DFT-PBE predicts that BiGaCu6 in P-6m2, No. 187 (-1% biaxial strain in the (0001) plane) has a volume of 14.5 Å³/atom.

SevenNet-0 (machine-learned potential) gives BaSrRu2O6 in Imm2 (-0.5% biaxial strain in the (001) plane) a volume of 13.0 Å³/atom.

PET-MAD-S 1.6 (machine-learned potential) gives rock-salt niobium carbide in Fm-3m, No. 225 a longitudinal speed of sound in a polycrystal of 6.789 km/s, a transverse speed of sound in a polycrystal of 3.697 km/s and an elastic Debye temperature of 545.6 K. Measurements on NbC (Fm-3m) find a Debye temperature of 790 K (calorimetric, T³ term of the low-temperature heat capacity).

MACE-MPA-0+D3(BJ) (machine-learned potential) gives Al2InAs2Sb in Imm2, No. 44 a volume of 26.1 Å³/atom.

SevenNet-l3i5 (machine-learned potential) gives RuTiNb2O8 in P2/m, No. 10 a lowest optical phonon at the zone centre (negative if imaginary) of 59.76 cm⁻¹.

GLLB-SC predicts that Ti2PbBaO6 in Fm-3m, No. 225 has a theoretical smallest direct gap of 3.624 eV.

DFT-PBE predicts that Al2GaInO6 in R3, No. 146 (+3% uniaxial strain along [11-20], other dimensions held) (remark: doubtful) has a hole mass (harmonic mean over directions) of 1.701 m_e.

SCAN gives TaTi2HfSi8 in Pm, No. 6 (remark: doubtful: it includes the strain energy of another functional's geometry) a formation energy of -0.44 eV/atom.

vdW-DF gives SnOS in P3m1, No. 156 (on the lattice of PtOS) (remark: doubtful) a density of states within about 0.2 eV of the Fermi level of 0.015 states/eV per atom.

PBE+D3(BJ) predicts that B6N5P in P-6m2 has a theoretical smallest direct gap of 0.481 eV.

HSE06@PBE predicts that Li2SbNbO6 in R-3, No. 148 (+2% uniaxial strain along [11-20], other dimensions held) has a theoretical smallest direct gap of 5.078 eV.

DFT-PBEsol predicts that zinc-blende cadmium oxide (+1.5% biaxial strain in the (001) plane) has a theoretical band gap of 0.00 eV. Experimentally, unstrained CdO (Fm-3m) has an optical gap of 2.1 eV (mostly optical values, may exceed electronic gap).